Simulation summary

When a neutral B vacancy in AlBNSb [R3m] (28-atom cell, from the pure elements) is calculated with r2SCAN+rVV10 (remark: doubtful: it includes the strain energy of another functional's geometry), the formation energy is -1.2 eV.

We ran LDA on NbS$_{2}$ [R-3m] and found that its volume is 19 Å³/atom.

We ran vdW-DF-cx on O$_{4}$Pt$_{4}$SSe$_{3}$ [P3m1] and found that its energy of mixing from PtOSe and PtOS in the P3m1 structure is 0.731 meV/atom.

When an Al$_{4}$Cu(001) slab [I4/m] (7.9-Å-thick slab) is calculated with PBEsol, the work function is 4.3 eV.

We ran r²SCAN on an AsGaIn$_{2}$N$_{2}$(010) slab [Imm2] (7.5-Å-thick slab) and found that its density of states within about 0.2 eV of the Fermi level is 0.172 states/eV per atom.

We ran AM05 on N$_{5}$Ti$_{2}$V$_{2}$Zr [Immm] and found that its calculated band gap is 0.0 eV.

We ran PBE on the (111) surface of Ag [Fm-3m] (9.6 Å film) and found that its density of states within about 0.2 eV of the Fermi level is 0.310 states/eV per atom.

We ran RPBE on the (110) surface of MoFeCuMg [P4mm] (7.5 Å film) (remark: doubtful: it includes the strain energy of another functional's geometry) and found that its surface energy is 1.5 J/m2.

We ran PBE on P substituting for Ge in Ge [P-3m1] (under -2% of biaxial strain in the (0001) plane, 1 in 36) and found that its lattice constant a is 3.983 Å, its lattice constant c is 6.725 Å, its mean distance from the doped site to its 4 nearest neighbours is 2.422 Å and its change in volume per atom is -0.402 %.

We ran r2SCAN+D3(BJ) on MoS$_{6}$VW [Cm] and found that its mean spacing of the layers is 5.989 Å.

When CNNbTa [R3m] is calculated with MACE-MPA-0 (machine-learned potential), the formation energy is -0.8 eV/atom.

When an ilmenite-type GeMgO$_{3}$(0001) slab [R-3] (13.8-Å-thick slab) is calculated with LDA, the electron affinity is 2.2 eV.

When a GeTeZr(100) slab [P4/nmm] (5.8-Å-thick slab) is calculated with PBE, the mean distance to the nearest neighbour is 2.853 Å, the distance between the film's outermost nuclei is 4.134 Å and the shortest distance between two atoms is 2.712 Å.

When a zinc-blende InSb(110) slab [F-43m] (4.7-Å-thick slab) is calculated with PBE, the ionization potential is 4.8 eV. Measurements on it find an ionisation energy of 4.77 eV (single crystal, (110) face, photoelectric threshold).

When a N$_{2}$TiZr$_{3}$(010) slab [Amm2] (7.7-Å-thick slab) is calculated with PBE, the mean distance to the nearest neighbour is 2.170 Å, the distance between the film's outermost nuclei is 6.612 Å and the shortest distance between two atoms is 2.105 Å.

We ran EAM (force field) on the (110) surface of Au [Fm-3m] (13.0 Å film) and found that its surface energy is 1.0 J/m2. When Au (fcc, Fm-3m) is measured, the mean surface energy is 1.4 J/m².

We ran PBEsol on SeTeZn$_{2}$ [Pmn2$_{1}$] and found that its formation energy is -0.5 eV/atom.

When an AlCu$_{2}$InSe$_{4}$(11-20) slab [P-3m1] (5.9-Å-thick slab) is calculated with PBE, the electron affinity is 4.5 eV.

When CrCsLiO$_{4}$ [F-43m] is calculated with PBE, the lattice constant a is 8.228 Å, the density is 3.051 g/cm³, the mean distance to the nearest neighbour is 1.944 Å and the shortest distance between two atoms is 1.652 Å.

We ran PBE+D3(BJ) on a 2D sheet of S$_{2}$V [P-3m1] (N = 2 layers) and found that its mean distance to the nearest neighbour is 2.332 Å, its height between the outermost atoms is 8.582 Å and its mean spacing of the layers is 5.622 Å.

When Al$_{2}$AsGa$_{2}$P$_{3}$ [Fmm2] is calculated with PBEsol, the mean distance from As to its 4 nearest neighbours is 2.438 Å.

We ran PBEsol on the (010) surface of CrTaO4 [Cmmm] (13.1 Å film) and found that its work function is 5.2 eV.

When FeNiO$_{6}$Ti$_{2}$ [R3] is calculated with CHGNet 0.3.0 (machine-learned potential), the shear modulus (Hill average) is 44.31 GPa, the Young's modulus (Hill average) is 119.8 GPa, the elastic constant C11 is 227.7 GPa, the elastic constant C12 is 129.8 GPa, the elastic constant C13 is 92.50 GPa and the elastic constant C33 is 161.2 GPa.

When an Au$_{5}$Pt(100) slab [C2/m] (21.2-Å-thick slab) is calculated with LDA (VWN), the density of states within about 0.2 eV of the Fermi level is 0.382 states/eV per atom.

When zinc at the copper position (Zn$_\text{Cu}$) in CuInS$_{2}$ [P6$_{3}$/mmc] (1 out of 8) is calculated with MACE-MPA-0+D3(BJ) (machine-learned potential), the substitution energy is -0.2 eV.

When a CoNi$_{2}$Si$_{6}$(100) slab [I4/mmm] (7.6-Å-thick slab) is calculated with PBEsol, the work function is 5.0 eV.

When zirconium at the titanium position (Zr$_\text{Ti}$) in Cl$_{8}$HfTi [P2] (1 out of 4) is calculated with PBE+D3(BJ), the lattice constant a is 6.098 Å, the lattice constant b is 7.368 Å, the lattice constant c is 6.264 Å, the mean distance from the doped site to its 6 nearest neighbours is 2.500 Å and the change in volume per atom is 1.339 %.

We ran PBE on a N$_{3}$Sc$_{2}$Y(10-10) slab [P-3m1] (8.5-Å-thick slab) and found that its work function is 3.6 eV.

We ran PBE+D3(BJ) on a 2D sheet of Mo$_{3}$SeTe$_{7}$W [Pm] (1 monolayer) and found that its density of states within about 0.2 eV of the Fermi level is 0.291 states/eV per atom.

We ran HSE06@PBE on Cl$_{6}$Cs$_{2}$Hf [Fm-3m] and found that its calculated smallest direct gap is 5.743 eV. Experimentally, Cl6Cs2Hf (Fm-3m) has an optical gap of 5.6 eV (powder, photoluminescence excitation maximum of the intrinsic 375 nm emission).

When a neutral zirconium-on-yttrium antisite (Zr$_\text{Y}$) (site 1 of 3) in HfYZr$_{2}$ [P3m1] (48-atom host supercell) is calculated with PBE, the mean outward shift of the defect site's first shell of neighbours is -0.038 Å and the largest shift of a host atom is 0.079 Å.

We ran RPBE on a neutral gold vacancy (V$_\text{Au}$) (next to 12 Au) in AgAu$_{7}$ [Fm-3m] (32-atom host supercell) (remark: doubtful) and found that its density of states within about 0.4 eV of the Fermi level is 0.279 states/eV per atom.